First-principles data

| crystal | space group | system | functional | remark | result | lab value |
|---|---|---|---|---|---|---|
| Ga₄PAs₂Sb | Amm2, #38 | cell parameters taken from Al₄PAs₂Sb | PBE | - | nearest-neighbor distance averaged over all atoms 2.459 Å; mean distance d_avg of the 4 nearest atoms from the Ga site 2.512 Å | - |
| Nb₂Cr₂CaO₉ | Aea2, #41 | - | PBE+U | - | formation energy -2.77 eV per atom | - |
| Al₄PAs₂Sb | Pmm2, #25 | uniaxially strained by -0.5% along [001] | HSE06@PBE | - | calculated band gap 1.59 eV | - |
| In₅N₂P₂As | I-4m2, #119 | under biaxial strain of +1% in the (001) plane | PBEsol | - | lattice parameter along the a axis 3.984 Å; unit cell dimension c 27.23 Å; calculated density 5.680 g/cm^3; nearest-neighbor distance averaged over all atoms 2.364 Å; shortest P–neighbor distance in the first coordination shell 2.509 Å; maximum first-shell bond length around phosphorus 2.511 Å | - |
| SnNb₂Ba₃O₉ | Cmmm, #65 | - | SevenNet-l3i5 (machine-learned potential) | - | formation energy -2.56 eV per atom | - |
| InAuSe₂ | P3m1, #156 | - | r2SCAN | doubtful: it includes the strain energy of another functional's geometry | formation energy -0.33 eV per atom | - |
| SnZrSr₂O₆ | I4/m, #87 | - | LDA | - | electron band mass 0.52 m_0 | - |
| AlB2-type yttrium diboride | P6/mmm, #191 | uniaxially strained by +0.75% along [1-100] | PBEsol | - | density of states N(E) averaged over approximately EF ± 0.2 eV 0.321 states/eV per atom; mean Fermi velocity ⟨vF⟩ 6.122 10⁵ m/s; E_strained − E_unstrained 0.636 meV atom⁻¹; uniaxial stress (tension positive) 2.694 GPa | - |
| K2TaNbO6 | Fm-3m | - | r2SCAN+rVV10 | - | formation energy -2.90 eV per atom | - |
| WIn₆O₁₂ | R-3, #148 | uniaxially strained by -0.5% along [1-100] | PBEsol | - | mean atomic volume 12.3 Å³ per atom | unstrained WIn6O12 (R-3): volume = 12.19 Å³/atom (diffraction) |
| Ti₂HfGeO₈ | Imm2, #44 | - | PBEsol | - | hole effective mass (harmonic mean over directions) 2.059 m_0 | - |
| barium nickel fluoride | Cmc2₁, #36 | uniaxially strained by +1.5% along [100] | vdW-DF | - | total magnetic moment per atom 0.33 μB/atom | - |
| Zn₄MgO₅ | I-4m2, #119 | under biaxial strain of -3% in the (100) plane | PBE | - | unit cell dimension c 22.30 Å; calculated density 5.084 g/cm^3; nearest-neighbor distance averaged over all atoms 1.978 Å; shortest Zn–neighbor distance in the first coordination shell 1.985 Å; maximum first-shell bond length around zinc 1.992 Å; lattice strain perpendicular to the (100) planes 2.861 % | - |
| Fe₈MoW₃ | P3m1, #156 | - | SevenNet-0 (machine-learned potential) | without LO-TO splitting | highest-frequency Γ mode without LO–TO splitting 421 cm^-1 | - |
| PtZrSi | F-43m, #216 | under biaxial strain of -1.5% in the (001) plane, other dimensions fixed | TASK | - | calculated minimum direct energy gap 2.459 eV | - |
| Al2O3 | R-3 | +1% uniaxial strain along [0001] | rigid-ion Morse (force field) | - | E_strained − E_unstrained 0.876 meV atom⁻¹; uniaxial stress (tension positive) 3.245 GPa | - |